First-principles data

[r2SCAN meta-GGA] Mg4CoSn (Immm): atomic volume = 20.6 Å³ per atom
[r2SCAN meta-GGA] ScMgIr4Ga2 (P4/mmm): atomic volume = 14.5 Å³ per atom
[r2SCAN meta-GGA] K2YbP4O12 (I-4): atomic volume = 14.1 Å³ per atom
[r2SCAN meta-GGA] Ir2CuGa2 (P4/mbm): atomic volume = 14.5 Å³ per atom
[r2SCAN meta-GGA] Mg5Pt6In (Immm): atomic volume = 15.8 Å³ per atom
[r2SCAN meta-GGA] Zr2FeSi2 (Immm): atomic volume = 16.3 Å³ per atom
[r2SCAN meta-GGA] Ti3Sb2(PO4)6 (R3): atomic volume = 13.3 Å³ per atom
[r2SCAN+rVV10] K7Fe5S10 (C2/c): atomic volume = 25.0 Å³ per atom
[r2SCAN meta-GGA] Lu2PtSi (Amm2): atomic volume = 20.7 Å³ per atom
[r2SCAN+rVV10] Bi2InSe4Cl (C2/m): atomic volume = 26.1 Å³ per atom
[r2SCAN meta-GGA] SrCaAg4In2 (R-3m): atomic volume = 24.1 Å³ per atom
[r2SCAN meta-GGA] Cr2Pd9Sb (P4/mmm): atomic volume = 15.2 Å³ per atom
[r2SCAN+rVV10] Cs2CeSe2Cl2 (I4/mmm): atomic volume = 38.0 Å³ per atom
[r2SCAN+rVV10] C8H14O6 (P2_1): atomic volume = 7.7 Å³ per atom
[r2SCAN meta-GGA] Ti3MoC3 (Cmcm): atomic volume = 11.2 Å³ per atom
[r2SCAN meta-GGA] CuSnF5 (C2/c): atomic volume = 14.8 Å³ per atom
[r2SCAN meta-GGA] HfNiPdAl (P-3m1): atomic volume = 15.5 Å³ per atom
[r2SCAN meta-GGA] Li2Ti2RhIrGa2 (P-4m2): atomic volume = 13.9 Å³ per atom
[r2SCAN+rVV10] Ra2AtBrF2 (P4mm): atomic volume = 30.2 Å³ per atom
[r2SCAN+rVV10] CuHfSnS3 (Pmma): atomic volume = 21.1 Å³ per atom
[r2SCAN meta-GGA] BaAu5Ge2 (Immm): atomic volume = 21.4 Å³ per atom
[r2SCAN meta-GGA] V3Ni5Sb5 (C2): atomic volume = 18.2 Å³ per atom
[r2SCAN meta-GGA] BaCa2Ge3O9 (P-1): atomic volume = 14.3 Å³ per atom
[r2SCAN+rVV10] LaSiTe3 (P21/c): atomic volume = 32.1 Å³ per atom
[r2SCAN+rVV10] K3AuSe13 (P2/c): atomic volume = 28.7 Å³ per atom [measured: volume = 29.25 Å³/atom (diffraction)]
[r2SCAN meta-GGA] Rb2KDyF6 (P2_1/c): atomic volume = 19.7 Å³ per atom
[r2SCAN+rVV10] Rb4CdPu3S8 (R-3m): atomic volume = 27.4 Å³ per atom
[r2SCAN+rVV10] Pb2SnCl8 (C2/m): atomic volume = 27.8 Å³ per atom
[r2SCAN meta-GGA] Fe2Rh3Zn (P4/mmm): atomic volume = 13.4 Å³ per atom
[r2SCAN meta-GGA] La3Cu2Zn9 (Immm): atomic volume = 18.7 Å³ per atom
[r2SCAN+rVV10] In4Bi3 (R-3): atomic volume = 29.6 Å³ per atom
[r2SCAN meta-GGA] G-phase Zr6Co7Al16: atomic volume = 14.9 Å³ per atom